r2SCAN+U gives CsCrV2O7 (space group P2/c) a ρ of 4.52 g/cm^3 and a decomposition energy (negative if stable) of 14 meV atom⁻¹. HSEsol gives zircon lutetium orthovanadate a cell volume per atom of 12 A^3/atom. In the lab, LuVO4 (I41/amd) shows a volume of 12.80 Å³/atom (298 K, diffraction). r²SCAN gives K2BH4 (space group P21/m) a first-step weight loss due to H2 release of 3.97 %. r²SCAN predicts that ScTi2Ga4 (space group I4/mmm) has a maximum atomic magnetic moment μ_max of 0.66 μ_B, a Js of 0.00 T, an abs(P(EF)) of 0.00 % and an energy of the lowest non-ferromagnetic order relative to the ferromagnetic state of -11 meV per magnetic atom. r²SCAN gives NaHgPO4 (space group Cmcm) an E_f of -1.9 eV/atom. HSE06 predicts that YNb2O5N (space group P1) has a calculated Eg of 3.6 eV. r²SCAN predicts that kyanite (Al2SiO5) has a shear modulus G of 134 GPa and an E of 327 GPa. In experiments on it, the shear modulus is 96.6 GPa (kyanite, 298 K). In experiments on Al2SiO5 (sillimanite, Pnma), the Young's modulus is 236 GPa (single crystal, isotropic average). r2SCAN+rVV10 gives a (110)-oriented surface of Gd2Rh2Hg (space group P4/mbm) a surface energy per unit area of 1.5 J/m2. r2SCAN+U predicts that a (011)-oriented surface of manganese(II) arsenate (Mn3(AsO4)2) (space group P21/c) has an IP of 6.3 eV. r²SCAN predicts that a (011)-oriented surface of Y3Rh (space group Pnma) has a work function φ of 3.0 eV. HSE06 gives Dy2Tm3Ge4 (space group P21/c) (remark: 4f levels left out) a calculated Eg of 0.0 eV. r²SCAN predicts that ScNiGa2 (space group Cmcm) has a ρ of 6.60 g/cm^3, a decomposition energy (negative if stable) of -44 meV atom⁻¹, a cohesive energy of 4.28 eV/atom and an electronic DOS g(EF) of 0.37 per eV per atom. GW (G₀W₀@r2SCAN) gives AcGaO3 (space group Pm-3m) a calculated Eg of 5.5 eV. PBEsol+DMFT at 600 K with a fixed double counting, paramagnetic predicts that Fe6Ga2B (space group Fm-3m) (double counting: fixed, bands: pbesol, kelvin: 600) has an Eg (DMFT, paramagnetic) of 0.0 eV, a DMFT mass renormalization of 3.34, a γ per formula unit (DMFT) of 237.0 mJ/(mol K²), a maximum single-axis long-lived local moment of the paramagnetic phase from DMFT of 1.41 μ_B and a largest unscreened (instantaneous) local moment along one axis within DMFT of 2.16 μ_B. r²SCAN gives inverse Heusler Fe2CoAl an E_f of -0.2 eV/atom. r²SCAN gives the (001) surface of Bi3AlSb2O11 (space group Pc) a surface energy per unit area of 0.9 J/m2.